InP, (110) facet, 16.6 Å film; DFT-PBEsol; ionization potential (IP): 5.18 eV [lab value: ionisation energy 5.69 eV ((110) face, photoelectric threshold)]
ZrSiSe (space group P4/nmm), S substituting for Se, 1 in 8; DFT-PBEsol; theoretical highest occupied to lowest unoccupied eigenvalue gap: 0.000 eV
orthorhombic Al4GaP5 (space group #44), neutral phosphorus vacancy (next to 3 Al and 1 Ga), 30-atom cell; DFT-r2SCAN; net spin magnetisation per cell: 1 μ_B; maximum local spin moment: 0.090 μ_B
rhombohedral AlScMgO4 (space group #160), neutral magnesium self-interstitial, under +0.5% of biaxial strain in the (0001) plane (on the ordered crystal's own axes), 28-atom cell, from the pure elements; DFT-PBE; defect formation enthalpy ΔHf: 4.50 eV
trigonal Ti2HfC3 (space group #164), zirconium atom occupying a hafnium lattice site, 1 in 4; DFT-r2SCAN; DOS within ~0.4 eV of EF: 0.133 states/eV per atom
HfV2H4 (space group I41/a); DFT-PBE; DOS within ~0.4 eV of EF: 0.488 states/eV per atom
monoclinic Hf2Ta3C5 (space group #8); MACE-MPA-0 (machine-learned potential); θD^el: 285.9 K
monoclinic Al2GaB3N6 (space group #8), neutral boron vacancy (site 2 of 3), 36-atom cell; PBE+D3(BJ) (remark: doubtful: the moment doesn't fit the electron count, so bands are partly filled on this k-mesh); net spin magnetisation per cell: 2.073 μ_B; maximum local spin moment: 0.585 μ_B
hexagonal Al3InC3 (space group #187), nitrogen atom occupying a carbon lattice site (4-fold site), 1 in 12; DFT (LDA) (remark: doubtful: it includes the strain energy of another functional's geometry); substitution energy E_sub: -3.57 eV
Cu2O (space group Pn-3m), (111) surface, 12.2 Å film; PBEsol+U; electron affinity (EA): 4.39 eV [lab value: Cu2O (Pn-3m): electron affinity 3.1 eV (approximate value)]
S-phase Al2CuMg; DFT-PBEsol; a-axis length: 3.959 Å; b lattice parameter: 9.224 Å; cell parameter along the c axis: 7.115 Å; density: 3.626 g/cm^3; average nearest-neighbor distance: 2.531 Å; shortest interatomic distance d_min: 2.497 Å [lab value: a = 4.012, b = 9.265, c = 7.124 Å (diffraction, on the paper's own axes)]
orthorhombic Ni2GeSi (space group #31); DFT-PBE; a-axis length: 3.393 Å; b lattice parameter: 5.331 Å; cell parameter along the c axis: 5.737 Å; density: 6.978 g/cm^3; average nearest-neighbor distance: 2.322 Å; shortest interatomic distance d_min: 2.279 Å